| formula | symmetry | system | functional | remark | magnetic moment per atom [μB per atom] | measured |
|---|---|---|---|---|---|---|
| VFe<sub>3</sub> | Pm-3m | - | DFT (r2SCAN) | doubtful | 1.19 | - |
| L12 Fe<sub>3</sub>Ga | - | -0.75% uniaxial deformation along [111] | DFT (PBEsol) | - | 1.71 | - |
| K<sub>2</sub>BaMnV<sub>2</sub>O<sub>8</sub> | P-3m1 | - | DFT (r2SCAN) | - | 0.36 | - |
| wolframite-type NiMoO4 | P2/c | -3% biaxial strain in the (001) plane | DFT (r2SCAN) | - | 0.33 | - |
| Co8NiIr | P3m1 | - | DFT (PBEsol) | - | 1.36 | - |
| Ni7Pd9 | I4/mmm | - | DFT (r2SCAN) | doubtful: a reported test of magnetic order or of stability may not show what is said of it | 0.04 | - |
| CrGaF<sub>6</sub> | R-3 | - | DFT (r2SCAN) | - | 0.38 | - |
| Rb<sub>2</sub>MgMnF<sub>6</sub> | P4/mmm | under biaxial strain of +1% in the (001) plane | LDA+U | not the ground state | 0.50 | - |
| MnSn<sub>2</sub>TaO<sub>8</sub> | Cmm2 | - | hybrid DFT (HSE06) | - | 0.33 | - |
| Mn3As | Cmcm | - | DFT (PBEsol) | not the ground state | 0.68 | - |
| Y2Ir2Co | Immm | at 15 GPa | AM05 | - | 0.16 | - |
| KRuO<sub>3</sub> | P2<sub>1</sub>/c | under biaxial strain of +1% in the (001) plane | DFT (PBEsol) | doubtful: two programs disagree under PBEsol | 0.20 | - |
| Fe<sub>2</sub>CoAlC | P4/mmm | at 6 gigapascals | DFT (LDA) | - | 0.05 | - |
| CoMo<sub>2</sub>Ru<sub>3</sub> | P-6m2 | - | TASK | - | 0.39 | - |
| Ba<sub>2</sub>MnO<sub>3</sub> | P-3m1 | at 4 gigapascals | DFT (r2SCAN) | - | 0.83 | - |
| Mn<sub>3</sub>FeAl<sub>4</sub> | P4/mmm | - | DFT (PBEsol) | - | 0.75 | - |
| NbMnPd<sub>6</sub> | P4/mmm | at 10 gigapascals | HSE12 | - | 0.60 | - |
| MnCo<sub>2</sub>Al<sub>3</sub> | P4/mmm | - | DFT (PBEsol) | - | 0.30 | - |
| CoPt<sub>6</sub>In | P4/mmm | - | OFR2 | not the ground state | 0.38 | - |
| UO2Br | Cmcm | +2.4% uniaxial strain along [100] | vdW-DF2 | - | 0.25 | - |
| Fe<sub>4</sub>PtPdNi<sub>2</sub> | Cmmm | - | TASK | - | 1.81 | - |
| Fe<sub>2</sub>CrCSn | P4/mmm | - | rMGGAC | doubtful | 0.51 | - |
| TiFe<sub>2</sub>Zn | P4/mmm | at the lattice parameters of TiFe<sub>2</sub>Cd | r²SCAN+rVV10 | doubtful | 0.97 | - |
| CoPd<sub>3</sub> | P4/nmm | at the lattice parameters of CoNi<sub>3</sub> | DFT (PBEsol) | - | 0.43 | unstrained CoPd3 (alloy, Fm-3m): saturation moment per atom 0.85 μB (magnetic induction) |
| LaCo<sub>12</sub>B<sub>6</sub> | R-3m | - | SCAN+rVV10 | - | 0.47 | saturation moment per atom 0.285 μB (5 K, at 5 T) |
| Fe<sub>2</sub>Mn | P-3m1 | - | hybrid DFT (HSE06) | - | 2.98 | - |
| VHfS<sub>4</sub> | I-4 | ↑↓↑↓ spin stacking of (001) planes | hybrid DFT (HSE06) | - | 0.00 | - |
| PbAg<sub>2</sub>IrF<sub>8</sub> | P2/m | - | DFT (r2SCAN) | - | 0.08 | - |
| Rb<sub>2</sub>CaMn<sub>2</sub>Te<sub>4</sub> | C2/m | - | DFT (r2SCAN) | - | 0.00 | - |
| Co3CuAl3 | R3m | +3% uniaxial strain along [0001] | DFT (LDA) | - | 0.35 | - |
| FePd<sub>6</sub>Ir | P4/mmm | - | DFT (LDA) | - | 0.46 | - |
| americium dioxide | Fm-3m | (001) in-plane biaxial strain of +2.25%, no out-of-plane cell relaxation | PBEsol+SOC | - | 1.55 | - |